formula	symmetry	theory	calculated band gap E_g [eV]	experiment
Be₄GeTe₅	No. 156	HSE	1.58	-
BaTh2GeNb2O12	C2/c	HSE	5.31	-
B₂C₂HfTi₂	No. 166	r²SCAN	0.00	-
NO₂SrTa	No. 9	r2SCANh	2.33	NO2SrTa (I4/mcm): optical gap = 2.1 eV (powder, diffuse reflectance onset)
BaBi₄O₁₅Sn₄	No. 36	HSE	2.24	-
CuEuIn₄	No. 63	r²SCAN	0.00	-
BF₈N	No. 215	r2SCAN+rVV10	4.96	-
Ga₂Mg₃Te₄	No. 141	evGW0	1.02	-
HLaSnZn	No. 156	HSE	0.53	-
RbLiMg7Te6Se2	P3m1	HSEsol	3.26	-
monoclinic HfO2	P21/c	HSE	5.69	band gap = 5.7 eV (monoclinic)
Cu₂Se₃SiTeZn	No. 8	HSE	1.34	-
KAcTe2	R-3m	r2SCAN+rVV10	2.16	-
Ag2PdPtS4	C2/m	HSE	1.24	-
3C-CSi	-	HSE	2.23	band gap = 2.42 eV (3C, indirect, cryogenic temperature)
B₄F₄H₁₆P₄	No. 1	HSE	6.95	-
Ge₇Ir₃	No. 229	r²SCAN	0.00	band gap = 0 eV (a metal, no gap)
AlAuCdCs₂P₄Si	No. 3	r2SCANh	1.66	-
Ga₂InSe₄	No. 164	TASK	1.08	-
PbPtS	No. 198	HSE	0.40	-
CaCo₇Hf₅Sb₈TaTi	No. 160	GGA-PBEsol	0.00	-
Li₆S₂Te	No. 164	QSGW	4.10	-
β-V2O5	P21/m	DD-r2SCANH	3.14	V2O5 (orthorhombic layered (Pmmn)): optical gap = 2.38 eV (optical reflectance)
Cu₄La₃O₈Sc	No. 194	HSE	3.58	-